rVV10 predicts that TaSn2S2Se4 (space group P3m1) (remark: without LO-TO splitting) has an ω_max(Γ) of 309 cm⁻¹.
PET-OMAD-S (machine-learned potential) predicts that MoTa4 (space group I4/m) (remark: without LO-TO splitting) has an ω_max(Γ) of 212 cm⁻¹.
vdW-DF2 predicts that Cd2Cl7Rb3 (space group I4/mmm) (remark: without LO-TO splitting) has an ω_max(Γ) of 236 cm⁻¹.
HSE06 gives C2Mo2Nb (space group R-3m) (remark: without LO-TO splitting) an ω_max(Γ) of 674 cm⁻¹.
PBEsol gives FeSb2 (space group Pnnm) (remark: without LO-TO splitting) an ω_max(Γ) of 291 cm⁻¹. Measurements on FeSb2 (Pnnm) find a highest zone-centre phonon of 277 cm⁻¹ (at 5 K, by infrared reflectance, on a single crystal).
HISS gives HgCu4 (space group I4/m) (remark: without LO-TO splitting) an ω_max(Γ) of 185 cm⁻¹.
PBEsol gives CZr2 (space group P-3m1) (cell parameters taken from Nb2C) (remark: without LO-TO splitting) an ω_max(Γ) of 640 cm⁻¹.
r2SCAN gives AgCu5 (space group P4/mmm) (pressure: 5 GPa) (remark: without LO-TO splitting) an ω_max(Γ) of 263 cm⁻¹.
r2SCAN gives LiHSe (space group Ama2) (remark: without LO-TO splitting) an ω_max(Γ) of 2379 cm⁻¹.
SevenNet-0 (machine-learned potential) gives BrCl3KNa2Tl (space group Pm) (biaxially strained by -3% in the (001) plane) (remark: without LO-TO splitting) an ω_max(Γ) of 164 cm⁻¹.
PET-OMat-S+D3(BJ) (machine-learned potential) gives CaMg2NSb (space group P4/mmm) (remark: without LO-TO splitting) an ω_max(Γ) of 429 cm⁻¹.
r2SCAN gives BCr (space group Cmcm) (remark: without LO-TO splitting) an ω_max(Γ) of 835 cm⁻¹.
HSE06 gives Ge2Ru (space group Pnnm) (remark: without LO-TO splitting) an ω_max(Γ) of 288 cm⁻¹.
N12 gives H3Li3P2 (space group Pm) (remark: without LO-TO splitting) an ω_max(Γ) of 2353 cm⁻¹.
HSE06 predicts that BGa2InPSb3 (space group Cm) (remark: without LO-TO splitting) has an ω_max(Γ) of 588 cm⁻¹.
PET-OMat-S (machine-learned potential) gives Ga2V2Y (space group I4/mmm) (pressure: 15 GPa) (remark: without LO-TO splitting) an ω_max(Γ) of 307 cm⁻¹.
r2SCAN predicts that Cs3RbPd2Te4 (space group C2) (remark: without LO-TO splitting) has an ω_max(Γ) of 189 cm⁻¹.
PET-MAD-S 1.6 (machine-learned potential) gives B20 NiSi (ε_[001] = +2.4%, uniaxial) (remark: without LO-TO splitting) an ω_max(Γ) of 389 cm⁻¹. When NiSi (Pnma) is measured, the highest zone-centre phonon is 398 cm⁻¹ (film, Raman scattering at room temperature).
HSE06 predicts that HSY (space group P6_3/mmc) (biaxially strained by +2% in the (11-20) plane) (remark: without LO-TO splitting) has an ω_max(Γ) of 1214 cm⁻¹.
PBEsol gives Br5ClCs2Li4 (space group I-42m) (applied [100]–[001] shear of +3.6%) (remark: without LO-TO splitting) an ω_max(Γ) of 377 cm⁻¹.
PET-OMat-S (machine-learned potential) gives Rb4SeTe (space group R-3m) (remark: without LO-TO splitting) an ω_max(Γ) of 96 cm⁻¹.
r2SCAN predicts that Ba5P4 (space group Cmce) (remark: without LO-TO splitting) has an ω_max(Γ) of 366 cm⁻¹.
HSE06 predicts that GeV7 (space group Pm-3) (remark: without LO-TO splitting) has an ω_max(Γ) of 338 cm⁻¹.
PBEsol predicts that GaSiTi4 (space group I422) (remark: without LO-TO splitting) has an ω_max(Γ) of 402 cm⁻¹.
SevenNet-l3i5+D3(BJ) (machine-learned potential) gives As2Bi4Se3 (space group P-3m1) (ε_[1-100] = -2%, uniaxial) (remark: without LO-TO splitting) an ω_max(Γ) of 186 cm⁻¹.
HSE03 gives Mg6GaSn (space group P4/mmm) (remark: without LO-TO splitting) an ω_max(Γ) of 255 cm⁻¹.
HISS predicts that N3Ti2Y (space group P-3m1) (remark: without LO-TO splitting) has an ω_max(Γ) of 596 cm⁻¹.
MACE-MPA-0 (machine-learned potential) predicts that AgNaSe (space group Cmme) (remark: doubtful: it relaxed to a cell whose proportions differ from the given one's by over 8%; without LO-TO splitting) has an ω_max(Γ) of 236 cm⁻¹.
PBEsol gives TaRu5Si4 (space group P4/mmm) (+1.5% biaxial strain in the (110) plane) (remark: without LO-TO splitting) an ω_max(Γ) of 446 cm⁻¹.
PBEsol predicts that HfMgPd2 (space group Fm-3m) (biaxially strained by +2% in the (111) plane) (remark: without LO-TO splitting) has an ω_max(Γ) of 277 cm⁻¹.
PET-OMat-S (machine-learned potential) predicts that Tl2Se (space group P-3m1) (remark: without LO-TO splitting) has an ω_max(Γ) of 106 cm⁻¹.
PET-MAD-S 1.6 (machine-learned potential) predicts that F6MgSn (space group P312) (remark: without LO-TO splitting) has an ω_max(Γ) of 600 cm⁻¹.